Calculated properties

* LiNiPO4 in Cmcm: r²SCAN+U B0 134 GPa [experimental value: LiNiPO4 (Pnma): bulk modulus = 94 GPa (powder, synchrotron XRD in a diamond anvil cell to 39.7 GPa)]